Calculated properties

Calculations on ZnMg2BN3 in R3m with r2SCAN+rVV10 yield a calculated band gap of 1.25 eV.
Calculations on ZnYCsSe3 in Cmcm with hybrid DFT (HSE06) yield a calculated band gap of 3.05 eV. In experiments on ZnYCsSe3 (Cmcm), the band gap is 2.29 eV ((001) face, optical).